Crystal, Symmetry, Method, V/N [A^3/atom], experimental value
WTeO₆, "R-3, #148", r2SCAN+U, 12.2, -
TiCs₄SiAs₄, "I222, #23", r2SCAN+rVV10, 35.3, -
Ga₅Cd₅Zr₁₆N₈, "R3m, #160", r²SCAN, 16.9, -
GeS (germanium monosulfide), "P-3c1, #165", optB86b-vdW, 22.4, GeS (Pnma): volume 20.48 Å³/atom (diffraction)